Computed values

Crystal; Space group; Case; Method; Result; measured
TaTi2VSi4; Pmmm; -; PET-OMat-S (machine-learned potential); bulk elastic modulus 151 GPa; -
TiWSi4; F222; -; PET-OMAD-S (machine-learned potential); volume 13.5 Å3/atom; -
beta-MnO2; P42/mnm; -1.5% biaxial strain in the (001) plane; DFT (LDA); "density of states within about 0.2 eV of the Fermi energy 0.245 states/eV per atom; maximum site-projected spin moment 2.574 Bohr magnetons"; unstrained MnO2 (rutile, P42/mnm): ordered moment = 2.34 μB (for Mn, neutron scattering)
Cu2GaAlO4; P-3m1; +1% uniaxial strain along [11-20]; DFT-PBEsol; calculated minimum direct energy gap 2.091 eV; -
RuNbO4; Cmmm, #65; -; LDA (VWN); net magnetic moment μ 0.13 μB per atom; -
CdSnO2; P4/nmm, #129; pressure: 1 GPa; PBE+D3(BJ); average electron effective mass 0.61 m_e; -
monoclinic Li2ZrO3; C2/c, #15; biaxial ε_∥ = +1.5%, (001) plane; DFT-PBE; "strain energy 2.529 meV per atom; average in-plane normal stress (+ tensile, − compressive) 2.905 GPa"; -
ZrTiSe2S2; P3m1, #156; -; DFT (LDA); density of states within about 0.4 eV of the Fermi energy 0.248 states/eV per atom; -
Ba4TlCdSn2; R-3m, #166; with the lattice vectors of Ba4HgCdSn2; DFT (LDA); density of states within about 0.2 eV of the Fermi energy 0.729 states/eV per atom; -
FeCr2CSn; P4/mmm, #123; -; MACE-MPA-0 (machine-learned potential); C44 84.96 GPa; -
VO2; Imma, #74; -; DFT-PBE; formation enthalpy -2.39 eV per atom; VO2 (alpha, monoclinic, P21/c): formation enthalpy = -717.6 kJ/mol (298 K)
MgZnO2; R-3m, #166; +1% [0001] uniaxial strain; DFT-r2SCAN; "strain energy 0.873 meV per atom; uniaxial tensile stress (negative in compression) 3.000 GPa"; -
CoCu3; Pmmm; +3% biaxial strain in the (001) plane; DFT-PBEsol; "density of states within about 0.2 eV of the Fermi energy 0.932 states/eV per atom; average v_F 2.853 10⁵ m/s; spin polarization near the Fermi level -65.57 %; maximum site-projected spin moment 1.495 Bohr magnetons; average in-plane normal stress (+ tensile, − compressive) 9.108 GPa"; -
InGaN2; P-4m2; -; DFT-PBE; "C33 202.7 GPa; C44 100.9 GPa; Poisson's ratio ν_H in the Hill approximation 0.284; calculated Vickers hardness (empirical relation) 10.83 GPa; v_L (polycrystal) 6.101 km s⁻¹; S-wave velocity of the polycrystalline material 3.350 km s⁻¹"; -
Sn2GeSe6; P-31m, #162; biaxial ε_∥ = -1.2%, (0001) plane; r²SCAN+D3(BJ); volume 24.9 Å3/atom; -
AgInI2; I4/mcm; -; MACE-MPA-0 (machine-learned potential); volume 35.1 Å3/atom; -